First-principles data

Compound	Space group	Case	Theory	Remark	Result	lab value
W2VSe4Te2	P3m1	-	rVV10	-	ΔHf -0.33 eV per atom	-
Cs2RbTl3I6	No. 12	under biaxial strain of -1.2% in the (001) plane	HSE06	-	largest Cs–ligand distance in the first coordination shell 3.832 angstrom; εzz (z normal to the (001) plane) 1.480 %	-
α-KrF2	-	under 2 GPa	rVV10	-	theoretical band gap 2.43 eV	-
ordered W0.75Mo0.25S2	No. 44	under biaxial strain of -2% in the (010) plane	r2SCAN+D3(BJ)	-	largest W–ligand distance in the first coordination shell 2.392 angstrom; εzz (z normal to the (010) plane) 0.762 %	-
LuBiO4	No. 88	-	r2SCAN+D3(BJ)	-	ΔHf -2.23 eV per atom	-
Au2ZnO4	No. 88	-	rev-vdW-DF2	-	theoretical direct gap Eg,dir 1.356 eV	-
MnNb2S4Se2	No. 156	alternating spin-up and spin-down (0001) planes	HSE06	-	theoretical band gap 0.00 eV	-
MgLaAgPb2	I-4m2	-	LDA	-	ΔHf -0.32 eV per atom	-
MnGa2S2Se2	P1	-	HSE06	-	net spin moment 0.71 μB/atom	-
Hf2VCr2N5	No. 160	-	r²SCAN	doubtful: it includes the strain energy of another functional's geometry	ΔHf -1.33 eV per atom	-
HfPt2Se3Te3	No. 156	-	rev-vdW-DF2	doubtful: it includes the strain energy of another functional's geometry	ΔHf -0.49 eV per atom	-
NiLi2Mn2O6	No. 146	-	TM	-	maximum spin magnetic moment on a single atom 2.695 μ_B	-
Bi3SbTe6	R-3m	at 2 GPa	LDA	-	theoretical band gap 0.17 eV	-
TaNb6Co6	R-3m	-	SevenNet-l3i5 (machine-learned potential)	-	Voigt–Reuss–Hill shear modulus 42.65 GPa; polycrystalline Young's modulus (Hill) 120.0 GPa; C11 292.6 GPa; C12 178.4 GPa; C13 169.8 GPa; C33 305.7 GPa	-
VRuCo2	No. 123	-	PBEsol	-	C13 209.3 GPa; C33 434.1 GPa; C44 209.3 GPa; ν_VRH 0.274; polycrystalline longitudinal elastic wave velocity vl 7.047 km s⁻¹; transverse acoustic velocity vT in polycrystalline form 3.931 km s⁻¹	-
B2 MnPd	-	-	LDA	not the ground state	net spin moment 2.15 μB/atom	-
FeRh2In	No. 123	67% unlike-species pairs, P4/mmm ordering	PBEsol	-	theoretical density 10.65 g cm⁻³; ⟨dNN⟩ 2.672 angstrom	-
CdRuNi2C	No. 123	-	LAK	-	average DOS within approximately ±0.2 eV of the Fermi level 0.353 states/eV per atom	-
CuAu5In2	No. 25	under biaxial strain of +2% in the (010) plane	r²SCAN	-	largest In–ligand distance in the first coordination shell 3.083 angstrom; εzz (z normal to the (010) plane) -3.133 %	-
Pt3ZrTeSe7	P3m1	-1.5% uniaxial strain along [11-20]	HSE06+D3(BJ)	-	theoretical band gap 0.00 eV	-
EuNi4Sb2	No. 140	-	PBEsol	-	average DOS within approximately ±0.4 eV of the Fermi level 1.590 states/eV per atom; spin polarization ratio near the Fermi energy 60.36 %; Voigt–Reuss–Hill shear modulus 36.58 GPa; polycrystalline Young's modulus (Hill) 100.4 GPa; maximum spin magnetic moment on a single atom 6.734 μ_B; ΔE (vs. R-3m phase) -28.16 meV per atom	-
Mo5Cu	C2/m	-	SOGGA11	doubtful: it includes the strain energy of another functional's geometry	ΔHf 0.28 eV per atom	-
ZrVCu2Pb4	No. 99	-	PET-OMat-S (machine-learned potential)	-	wavenumber of the lowest-lying optical phonon at the Brillouin zone centre (negative if imaginary) 21.58 cm⁻¹	-
Lu2Si2O7	C2/m	at 1.5 GPa	r²SCAN	-	theoretical direct gap Eg,dir 5.337 eV	Lu2Si2O7 (C2/m) at ambient pressure: optical gap = 7.15 eV (10 K, exciton peak in synchrotron VUV luminescence excitation)
Pt5Zn	No. 123	-	vdW-DF-cx	-	wavenumber of the lowest-lying optical phonon at the Brillouin zone centre (negative if imaginary) 49.08 cm⁻¹	-
BaGa4O7	No. 31	under biaxial strain of -0.5% in the (001) plane	SevenNet-l3i5 (machine-learned potential)	-	elastic strain energy 0.206 meV per atom; mean in-plane stress σ∥ (positive = tensile) -0.432 GPa	-
Fe2B	I4/mcm	spins parallel	LDA	-	cell volume per atom 8.2 Å^3/atom	Fe2B (I4/mcm): volume = 9.24 Å³/atom (diffraction)
MnSnGe	No. 107	-	WC	-	ΔHf 0.13 eV per atom	-
ordered Hf0.5Ti0.5TaSi4	No. 3	-	r²SCAN	-	ΔHf -0.46 eV per atom	-
PbGeBr4	No. 10	-	SCAN+rVV10	-	ΔHf -0.93 eV per atom	-
ordered Ta0.5Nb0.5S2	No. 6	-	r2SCAN+D3(BJ)	-	cell parameter a 5.770 angstrom; b 3.323 angstrom; lattice constant c 6.370 angstrom; theoretical density 5.733 g cm⁻³; ⟨dNN⟩ 2.458 angstrom	-
MnVCo3Ni3	No. 38	-	PBEsol+DMFT	-	maximum PM-phase persistent d-shell moment 3.076 μ_B; max. d-shell μ_inst 3.354 μ_B	-